HSE06 hybrid DFT gives the strontium magnesium gallium germanide SrMgGaGe$_2$ in I$\bar{4}$m2 an electronic DOS in a window of about ±0.2 eV centered on the Fermi energy of 0.297 states/eV per atom, a Voigt–Reuss–Hill shear modulus of 19.04 GPa, an E$_{VRH}$ of 50.80 GPa, a stiffness matrix element C11 of 86.96 GPa, a stiffness matrix element C12 of 26.31 GPa and a stiffness matrix element C13 of 38.30 GPa.

DFT-LDA gives the vanadium molybdenum nitride V$_2$MoN$_3$ in R32 (cell parameters taken from Ta$_2$MoN$_3$) an electronic DOS in a window of about ±0.2 eV centered on the Fermi energy of 0.528 states/eV per atom.

OFR2 predicts that Zr$_3$CuZn$_2$ intermetallic in P4/mmm has an electronic DOS in a window of about ±0.2 eV centered on the Fermi energy of 0.834 states/eV per atom.

DFT-LDA predicts that ZnY intermetallic in Pm$\bar{3}$m (cell parameters taken from MgY) has an electronic DOS in a window of about ±0.2 eV centered on the Fermi energy of 1.174 states/eV per atom and an average Fermi velocity of 3.120 10⁵ m/s.

vdW-DF2 predicts that the tin germanide SnGe$_3$ in R3m (+1.5% isotropic strain within the (0001) plane) has an electronic DOS in a window of about ±0.2 eV centered on the Fermi energy of 0.164 states/eV per atom, an average Fermi velocity of 5.534 10⁵ m/s, a strain energy per atom of 3.224 meV/atom and a mean in-plane stress σ$_∥$ (positive = tensile) of 1.213 GPa.

HSE06 hybrid DFT predicts that SrMgAg$_2$In$_2$ intermetallic in P$\bar{3}$m1 has an electronic DOS in a window of about ±0.2 eV centered on the Fermi energy of 0.371 states/eV per atom.

vdW-DF predicts that dimanganese nitride (Mn$_2$N) in P6$_3$/mmc has an electronic DOS in a window of about ±0.2 eV centered on the Fermi energy of 0.985 states/eV per atom.

HSEsol predicts that InGaB2P3Sb in Cm has an electronic DOS in a window of about ±0.2 eV centered on the Fermi energy of 0.067 states/eV per atom.

rev-vdW-DF2+U gives Mg2Er in Fd-3m an electronic DOS in a window of about ±0.2 eV centered on the Fermi energy of 1.812 states/eV per atom, a spin polarisation near the Fermi level of -40.01 % and a maximum local spin moment of 2.960 μB. In the lab, Mg2Er (P63/mmc) shows an ordered moment of 7.6 μB (for Er, 3.7 K, neutron powder diffraction).

r2SCAN+D3(BJ) predicts that TiSTe in P$\bar{6}$m2 (at 4.5 gigapascals) has an electronic DOS in a window of about ±0.2 eV centered on the Fermi energy of 0.685 states/eV per atom, a spin polarisation near the Fermi level of 28.19 % and a maximum local spin moment of 0.152 μB.

r2SCAN+rVV10 gives CoPdGe4 in R-3m (-3% biaxial strain in the (0001) plane) an electronic DOS in a window of about ±0.2 eV centered on the Fermi energy of 0.292 states/eV per atom and a mean in-plane stress σ$_∥$ (positive = tensile) of -2.259 GPa.

rev-vdW-DF2 gives TiNbMoZn in P4mm an electronic DOS in a window of about ±0.2 eV centered on the Fermi energy of 0.846 states/eV per atom and an average Fermi velocity of 2.820 10⁵ m/s.

SCAN+rVV10 predicts that the yttrium aluminum nitride Y$_6$Al$_2$N in Fm$\bar{3}$m (remark: doubtful: the average over energy may be far from the value at the Fermi level itself, and can even change the other way) has an electronic DOS in a window of about ±0.2 eV centered on the Fermi energy of 0.782 states/eV per atom.

DFT-LDA gives the hafnium zirconium nitride HfZrN$_2$ in R$\bar{3}$m an electronic DOS in a window of about ±0.2 eV centered on the Fermi energy of 0.304 states/eV per atom, an average Fermi velocity of 8.943 10⁵ m/s and a total-energy difference E − E_P63/mmc of 25.05 meV/atom.

GGA-PBEsol gives C$_3$Si$_7$ in Imm2 an electronic DOS in a window of about ±0.2 eV centered on the Fermi energy of 0.167 states/eV per atom.

OFR2 predicts that GaMo$_2$C MAX phase (uniaxially strained by -1% along [1$\bar{1}$00]) has an electronic DOS in a window of about ±0.2 eV centered on the Fermi energy of 0.562 states/eV per atom.

HSE06 hybrid DFT gives ZnScZr$_2$ intermetallic in P4mm an electronic DOS in a window of about ±0.2 eV centered on the Fermi energy of 0.832 states/eV per atom and an average Fermi velocity of 2.358 10⁵ m/s.

DFT-LDA gives the strontium aluminum hydride SrAl$_2$H$_2$ in P$\bar{3}$m1 an electronic DOS in a window of about ±0.2 eV centered on the Fermi energy of 0.056 states/eV per atom.

rev-vdW-DF2 gives HfNb4 in C2/m an electronic DOS in a window of about ±0.2 eV centered on the Fermi energy of 1.456 states/eV per atom.

rVV10 gives WTlOBr4 in C2/m (-0.8% biaxial strain in the (100) plane) an electronic DOS in a window of about ±0.2 eV centered on the Fermi energy of 0.902 states/eV per atom, a strain energy per atom of 1.490 meV/atom and a mean in-plane stress σ$_∥$ (positive = tensile) of -1.154 GPa.

GGA-PBEsol predicts that SrYAu2Ga2 in P-3m1 has an electronic DOS in a window of about ±0.2 eV centered on the Fermi energy of 0.503 states/eV per atom, a Voigt–Reuss–Hill shear modulus of 37.31 GPa, an E$_{VRH}$ of 94.74 GPa, a stiffness matrix element C11 of 159.2 GPa, a stiffness matrix element C12 of 57.96 GPa and a stiffness matrix element C13 of 34.55 GPa.

r2SCAN meta-GGA gives La4O in Pm-3m (-2.4% biaxial strain in the (110) plane) an electronic DOS in a window of about ±0.2 eV centered on the Fermi energy of 1.040 states/eV per atom, a strain energy per atom of 10.86 meV/atom and a mean in-plane stress σ$_∥$ (positive = tensile) of -2.535 GPa.

r2SCAN+rVV10 gives RhIrAl$_2$ intermetallic in Fm$\bar{3}$m an electronic DOS in a window of about ±0.2 eV centered on the Fermi energy of 0.304 states/eV per atom and an average Fermi velocity of 4.579 10⁵ m/s.

HSE06 hybrid DFT gives MoNiGa intermetallic in P$\bar{6}$2m (cell parameters taken from TaNiGa) an electronic DOS in a window of about ±0.2 eV centered on the Fermi energy of 0.816 states/eV per atom.

AM05 gives TaPdS2 in P-6m2 (on the lattice of VPdS2) an electronic DOS in a window of about ±0.2 eV centered on the Fermi energy of 0.401 states/eV per atom and an average Fermi velocity of 4.297 10⁵ m/s.

AM05 gives TiAu$_3$In$_2$ intermetallic in P4/mmm an electronic DOS in a window of about ±0.2 eV centered on the Fermi energy of 0.506 states/eV per atom, a spin polarisation near the Fermi level of 8.87 % and a maximum local spin moment of 0.687 μB.

rev-vdW-DF2 gives Mo2GeSi3 in Amm2 an electronic DOS in a window of about ±0.2 eV centered on the Fermi energy of 0.103 states/eV per atom.

SCAN+rVV10 gives 1T-PdS2 in P-3m1 an electronic DOS in a window of about ±0.2 eV centered on the Fermi energy of 0.227 states/eV per atom and an average Fermi velocity of 3.355 10⁵ m/s.

MN15-L predicts that Mo$_2$TaSiC$_4$ in P3m1 has an electronic DOS in a window of about ±0.2 eV centered on the Fermi energy of 0.239 states/eV per atom.

GGA-PBEsol gives MoAg2Cu in I4/mmm an electronic DOS in a window of about ±0.2 eV centered on the Fermi energy of 1.029 states/eV per atom, an average Fermi velocity of 2.241 10⁵ m/s, a Voigt–Reuss–Hill shear modulus of 51.20 GPa, an E$_{VRH}$ of 139.6 GPa, a stiffness matrix element C11 of 196.2 GPa and a stiffness matrix element C12 of 154.8 GPa.

LAK gives Al$_3$N$_2$Sb in I$\bar{4}$m2 an electronic DOS in a window of about ±0.2 eV centered on the Fermi energy of 0.277 states/eV per atom.

optB88-vdW gives ZnMo$_4$SiC$_2$ in P$\bar{6}$m2 (cell parameters taken from Mo$_4$ZnGaC$_2$) (remark: doubtful: the average over energy may be far from the value at the Fermi level itself, and can even change the other way) an electronic DOS in a window of about ±0.2 eV centered on the Fermi energy of 0.498 states/eV per atom.